At the GGA-PBEsol level, Zr$_2$RuCo$_3$ (R$\bar{3}$m, rhombohedral) shows a V/N of 13.9 Å³ per atom. At the HISS level, LiPdAl$_2$ (Fm$\bar{3}$m, cubic) shows a V/N of 13.8 Å³ per atom. In the lab, LiPdAl2 (Fm-3m) shows a volume of 13.81 Å³/atom (diffraction).